We ran PET-OMat-S (machine-learned potential) on Au4LaZn3 in P4/mmm and found that its cell volume per atom is 20.5 Å³/atom.
When Ti2Al3Ir3 in R-3m is calculated with DFT-HSE06, the elastic stiffness coefficient c33 is 395.5 GPa, the elastic stiffness coefficient c44 is 95.17 GPa, the ν_VRH is 0.242, the longitudinal sound speed in the polycrystalline material is 5.782 km/s, the polycrystalline transverse sound velocity is 3.371 km/s and the elastic-constant Debye temperature TD is 454.6 K.
When AlCu2Ga4InLa2 in Pmm2 (in the unit cell of La2Au2AlInGa4) is calculated with MACE-MPA-0 (machine-learned potential), the G_VRH is 34.35 GPa, the E_Hill is 84.08 GPa, the ν_VRH is 0.224, the longitudinal sound speed in the polycrystalline material is 3.924 km/s, the polycrystalline transverse sound velocity is 2.341 km/s and the elastic-constant Debye temperature TD is 275.8 K.
We ran DFT-PBEsol on C2NbTa in Pm and found that its electronic density of states near the Fermi level (within about 0.4 eV) is 0.335 states/eV per atom and its energy per atom referenced to the P2/m atomic arrangement is 0.990 meV per atom.
When As4Ga4HgS in R3m (-1.2% equibiaxial strain in (10-10)) is calculated with DFT-PBEsol, the calculated minimum direct band gap is 0.285 eV.
When LiS2Sb in Pnma is calculated with LAK, the calculated E_gap is 2.22 eV.
We ran DSH on Ag2CuFr3P2 in C2/m and found that its calculated minimum direct band gap is 2.299 eV.
We ran DFT-PBEsol on lithium hexafluorogermanate in R3 and found that its incompressibility is 40 GPa.
When fluorite-type silica is calculated with DFT-r2SCAN, the relative total energy (C2/m phase taken as zero) is 1148 meV per atom.
We ran DFT-PBEsol on PtZn in Pmmn and found that its incompressibility is 192 GPa.
When double perovskite Cs2AgAsCl6 in Fm-3m is calculated with SevenNet-0 (machine-learned potential), the cell volume per atom is 29.8 Å³/atom.
We ran DFT-PBEsol on Al2LaY in Fm-3m and found that its electronic density of states near the Fermi level (within about 0.2 eV) is 0.372 states/eV per atom and its relative total energy (P4/mmm phase taken as zero) is 6.53 meV per atom.
We ran rev-vdW-DF2 on Li2CaAsP in Cm (remark: doubtful: it includes the strain energy of another functional's geometry) and found that its E_form is -0.85 eV per atom.
When Ca2S6Sc3 in C2/m is calculated with DFT-PBEsol (remark: without LO-TO splitting), the ω_max(Γ) is 339 cm^-1.
We ran SOGGA on Bi2S3 in P21/m and found that its G_VRH is 11.81 GPa, its E_Hill is 30.30 GPa, its ν_VRH is 0.282, its longitudinal sound speed in the polycrystalline material is 2.511 km/s and its polycrystalline transverse sound velocity is 1.383 km/s. Experiment gives Bi2S3 (Pnma) a Young's modulus of 41.5 GPa, a longitudinal speed of sound of 2.864 km/s and a transverse speed of sound of 1.6 km/s.
When CuRhSc2 in Fm-3m is calculated with DFT-HSE06, the incompressibility is 117 GPa.